DFT results

| crystal | symmetry | system | theory | remark | volume [Å³/atom] | experiment |
|---|---|---|---|---|---|---|
| B₃Al₂P₂Sb₃ | R3m, rhombohedral | - | r2SCAN+SOC | - | 19.2 | - |
| rhombohedral perovskite lanthanum gallate | - | -1% uniaxial strain along [0001] | PET-OMAD-S (machine-learned potential) | - | 11.9 | unstrained LaGaO3 (R-3c): volume 11.91 Å³/atom (diffraction) |
| TeSe₂ | C2/m, monoclinic | +1% uniaxial strain along [001] | HSE06+D3(BJ) | doubtful: it relaxed to a cell whose proportions differ from the given one's by over 8% | 25.7 | - |
| GaAl₃AsBi₃ | P3m1, trigonal | - | DFT (LDA) | - | 28.6 | - |
| Sn₂CdPb₂S₅ | R3̄m, rhombohedral | +0.75% biaxial strain in the (0001) plane | r2SCAN+rVV10 | - | 24.3 | - |
| TiZr₃F₈ | R3m, rhombohedral | - | HSE06+D3 | - | 13.4 | - |
| Ru₂B | Pnnm, orthorhombic | - | DFT (r2SCAN) | - | 11.7 | - |
| AgRhTe₄ | P2/m, monoclinic | - | hybrid DFT (HSE06) | - | 26.8 | - |
| SbTe₅ | P2/m, monoclinic | +2% biaxial strain in the (001) plane | OFR2 | - | 32.2 | - |
| AuGaSe2 | P42/m | - | hybrid DFT (HSE06) | - | 34.1 | - |
| cubic germanium monotelluride | - | - | LAK | - | 28.5 | volume 26.81 Å³/atom (diffraction) |
| PtSnTiSe₆ | P312, trigonal | - | rVV10 | - | 24.5 | - |
| In₂AuPd | P3̄m1, trigonal | -1.5% biaxial strain in the (0001) plane | HSE12 | - | 21.1 | - |
| AgAlTe2 | I-42d | at 4 GPa | DFT (r2SCAN) | - | 28.6 | AgAlTe2 (I-42d) at ambient pressure: volume 29.31 Å³/atom (diffraction) |
| CdCu₂GeS₂Se₂ | Fmm2, orthorhombic | -1.2% biaxial strain in the (001) plane | DFT (PBEsol) | - | 20.7 | - |
| Rh3Al | P63/mmc | - | DFT (PBEsol) | - | 13.5 | - |
| La₂YLuPSbBi₂ | Pm, monoclinic | - | DFT (PBEsol) | - | 29.8 | - |
| CoRhPt4Al6 | I4/mmm | - | DFT (PBEsol) | - | 13.7 | - |
| ZnCdMg₂O₄ | P3m1, trigonal | - | DFT (r2SCAN) | - | 12.9 | - |
| AlInPAs | P3m1, trigonal | at 2 GPa | DFT (r2SCAN) | - | 23.6 | - |
| GaInNa₂S₄ | I4̄, tetragonal | - | DFT (PBEsol) | - | 24.3 | - |
| In₄N₃As | P3m1, trigonal | -2.4% uniaxial strain along [0001] | DFT (PBEsol) | - | 17.9 | - |
| Fe₃Ru₃TiHf₂Ge₃ | Imm2, orthorhombic | - | hybrid DFT (HSE06) | - | 13.7 | - |
| copper dialuminide | Cmmm, orthorhombic | - | DFT (LDA) | - | 13.9 | CuAl2 (I4/mcm): volume 14.96 Å³/atom (diffraction) |
| ThSi2-type yttrium disilicide | I4₁/amd, tetragonal | - | rev-vdW-DF2 | - | 19.2 | YSi2 (P6/mmm): volume 17.71 Å³/atom (diffraction) |
| Cu₂LuLaO₂Te₂ | P4mm, tetragonal | - | DFT (r2SCAN) | - | 19.2 | - |
| Sn₂HfSe₆ | R3̄, rhombohedral | +2.4% uniaxial strain along [11-20] | rev-vdW-DF2 | - | 26.7 | - |
| HfSiC2 | P3m1 | - | DFT (PBEsol) | - | 13.0 | - |
| NbRhO₄ | Cmmm, orthorhombic | - | DFT (r2SCAN) | - | 11.1 | - |
| AlWO₄ | C2/m, monoclinic | -2% biaxial strain in the (001) plane | DFT (r2SCAN) | - | 9.7 | unstrained AlWO4 (C2/m): volume 9.78 Å³/atom (diffraction) |
| Hg₃S₂Se | P6₃mc, hexagonal | - | BEEF-vdW | - | 29.2 | - |
| Ca₅TeSe₄ | Immm, orthorhombic | at 0.5 GPa | PET-MAD-S 1.6 (machine-learned potential) | - | 27.2 | - |